DFT results

## ordered In₀.₂Ga₀.₈P₀.₄As₀.₆ in R3m, #160
PET-OMAD-S (machine-learned potential) results
C44: 30.31 GPa
Hill-averaged Poisson ratio: 0.273
Vickers hardness HV from an empirical formula: 5.335 GPa
longitudinal wave speed cL in a polycrystal: 4.766 km/s
aggregate shear-wave velocity VS: 2.665 km/s
Debye temperature ΘD from the average sound velocity: 311.9 K

## Cu₂CdSnTe₄ in I-42m, #121, under uniaxial strain of -0.8% in the [001] direction
PBEsol results
V/N: 29.4 Å³ per atom

## NaAgTiF6 in P312
SevenNet-l3i5+D3(BJ) (machine-learned potential) results
C44: 10.26 GPa
Hill-averaged Poisson ratio: 0.347
longitudinal wave speed cL in a polycrystal: 3.542 km/s
aggregate shear-wave velocity VS: 1.713 km/s
Debye temperature ΘD from the average sound velocity: 233.8 K

## Sc₂O in P-3m1, #164
HSE06 results
V/N: 15.5 Å³ per atom

## Y₄Ti₄Ga₃Ge in I4mm, #107
HSE06 results
remark: doubtful
V/N: 21.7 Å³ per atom

## Mg2Zn2S3Te in Amm2
PBEsol results
remark: without LO-TO splitting
top zone-centre optical mode: 382 cm⁻¹

## SnSi₂ in Imm2, #44
PBEsol results
V/N: 24.4 Å³ per atom

## chalcopyrite MgSiAs₂
DD-r2SCANH results
computed band-gap energy: 1.95 eV
experiment: band gap = 1.83 eV

## Pt3S4O2 in R3
DD-r2SCANH results
computed band-gap energy: 1.46 eV

## W3Ru in Pm-3n, on the lattice of Ta3Ru
HSE12s results
computed band-gap energy: 0.00 eV

## LiZnPO₄ in I-4, #82, under uniaxial strain of -0.5% in the [100] direction
PBEsol results
V/N: 11.8 Å³ per atom
experiment: unstrained LiZnPO4 (Cc): volume = 12.02 Å³/atom (diffraction)

## beta-Mg3As2 in P-3m1
B3PW91 results
computed band-gap energy: 1.92 eV
experiment: Mg3As2 (cubic, Ia-3): band gap = 2.6 eV